DFT results

## ordered AlP0.4As0.6 (space group Imm2)
DFT-PBEsol results
energy of formation: -0.5 eV/atom

## delta-WN (space group P-6m2)
DFT-r2SCAN results
energy of formation: -0.2 eV/atom
measured: formation enthalpy = -24.5 kJ/mol (δ, WC-type, 298 K)

## Mg3Zn4O7 (space group Cm)
SevenNet-l3i5 (machine-learned potential) results
energy of formation: -1.9 eV/atom

## Ga3PN2 (space group Cmc21)
DFT-PBE results
energy of formation: -0.3 eV/atom

## Al2B2P3N (space group P-6m2)
DFT (LDA) results
remark: doubtful: it includes the strain energy of another functional's geometry
energy of formation: 0.2 eV/atom

## In2GaAl2Sb5 (space group Cm)
DFT-r2SCAN results
energy of formation: -0.2 eV/atom

## Mn2P2As3Cl3 (space group P31m)
DFT-PBE results
remark: doubtful: it includes the strain energy of another functional's geometry
energy of formation: -0.3 eV/atom

## K2Cu2Cl3Br3 (space group Cm)
DFT-PBE results
remark: doubtful: it includes the strain energy of another functional's geometry
energy of formation: -1.0 eV/atom

## CuPt-ordered In0.5Ga0.5As (space group R3m)
DFT-PBE results
remark: doubtful: it includes the strain energy of another functional's geometry
energy of formation: -0.3 eV/atom

## α-TiCl3 (space group R-3), sheet, 1 layer
PBE+D3(BJ) results
energy of formation: -1.6 eV/atom

## SrCeO3 (space group P3m1)
DFT-PBEsol results
energy of formation: -3.2 eV/atom
measured: SrCeO3 (Pnma): formation enthalpy = -1687 kJ/mol (298.15 K, solution calorimetry in HCl + KI)

## YLuCl6 (space group C2), sheet, 1 layer
PET-MAD-S 1.6+D3(BJ) (machine-learned potential) results
energy of formation: -2.6 eV/atom

## ordered Hf0.2Ti0.8N (space group Immm)
PET-MAD-S 1.6 (machine-learned potential) results
energy of formation: -2.0 eV/atom

## La3Si2 (space group P4/mbm)
MACE-MPA-0 (machine-learned potential) results
energy of formation: -0.6 eV/atom

## SrIn2P2 (space group P63/mmc)
DFT-PBE results
remark: doubtful: it includes the strain energy of another functional's geometry
energy of formation: -0.6 eV/atom

## Sn2Ge2SeS7, sheet
PET-OMat-S (machine-learned potential) results
energy of formation: -0.3 eV/atom

## YSc2AlN4 (space group Cmmm)
DFT (LDA) results
remark: doubtful: it includes the strain energy of another functional's geometry
energy of formation: -1.9 eV/atom

## ordered Mg0.5Cd0.5Se (space group I-42d)
PBE+D3 results
energy of formation: -0.9 eV/atom

## ordered Ge0.5Si0.5O2 (space group P21/c)
DFT-PBE results
remark: doubtful: it includes the strain energy of another functional's geometry
energy of formation: -2.1 eV/atom

## BaCaLi2Zn2 (space group Amm2)
SCAN results
remark: doubtful: it includes the strain energy of another functional's geometry
energy of formation: -0.1 eV/atom

## In2AsSb (space group Pmn21)
DFT-PBE results
energy of formation: -0.2 eV/atom

## ordered Al0.2Sc0.8N (space group I4/m)
PET-OMat-S (machine-learned potential) results
energy of formation: -1.8 eV/atom

## Pt6SiGe2 (space group P-6)
DFT-r2SCAN results
energy of formation: -0.5 eV/atom

## ordered Mg0.5Hg0.5S (space group P4/mmm)
PET-OMAD-S (machine-learned potential) results
energy of formation: -0.7 eV/atom

## Rb2NaScF6 (space group Fm-3m)
revPBE results
energy of formation: -3.2 eV/atom

## Ga4Al2As5P (space group P1)
DFT-r2SCAN results
energy of formation: -0.5 eV/atom

## SrCaNi4As4 (space group C2/m)
DFT-PBEsol results
energy of formation: -0.7 eV/atom

## GaAl5As5P (space group Cm)
DFT-r2SCAN results
remark: doubtful: it includes the strain energy of another functional's geometry
energy of formation: -0.3 eV/atom

## In3Ga2Al3P8 (space group Cm)
PET-OMat-S (machine-learned potential) results
energy of formation: -0.4 eV/atom

## MgZn3O4 (space group Pm)
WC results
energy of formation: -1.8 eV/atom

## TiTa3C3 (space group R3m)
r2SCAN+SOC results
remark: doubtful: it includes the strain energy of another functional's geometry
energy of formation: -0.8 eV/atom

## ordered Hf0.5Zr1.5Ga (space group Fmm2)
DFT-r2SCAN results
energy of formation: -0.5 eV/atom